DFT results

formula & space group & case & functional & result & lab value \\
\hline
rutile (TiO₂) & - & - & DFT (PBE) & ΔE_f -3.03 eV atom⁻¹ & formation enthalpy -943.9 kJ/mol (298 K, CODATA review of thermochemical data) \\
CdSnO₃ & C2/m & biaxially strained by -2.4% in the (100) plane & MACE-MPA-0 (machine-learned potential) & volume 13.7 Å³/atom & - \\
NbWHf₂O₈ & Pm & - & vdW-DF & ΔE_f -2.97 eV atom⁻¹ & - \\
In₄Ga₂As₃Sb₃ & P3m1 & - & PET-MAD-S 1.6 (machine-learned potential) & volume 29.7 Å³/atom & - \\
Mg₃HgS₂Se₂ & Pmm2 & - & PET-OMat-S (machine-learned potential) & volume 25.9 Å³/atom & - \\
alpha-Fe & - & - & r2SCAN meta-GGA & density of states within about 0.2 eV of the Fermi energy 0.751 states/eV per atom; mean Fermi velocity ⟨v_F⟩ 4.414 10⁵ m/s; spin polarization around the Fermi energy -67.75 %; highest spin magnetic moment among all atomic sites 2.698 μB; free-carrier plasma energy averaged over all directions 6.944 eV; orientation-averaged ρλ product 6.599 10⁻¹⁶ Ω m² & ordered moment 2.18 μB (for Fe, spin moment, 3d plus 4s, neutron diffraction), plasma energy 4.1 eV \\
AgBGe & P6₃/mmc & constrained to the AgBSi lattice & LAK & theoretical VBM–CBM gap 0.00 eV & - \\
CrCl₃ & - & nanosheet, constrained to the CrBr₃ lattice & HSEsol & net spin moment 0.75 μB per atom & - \\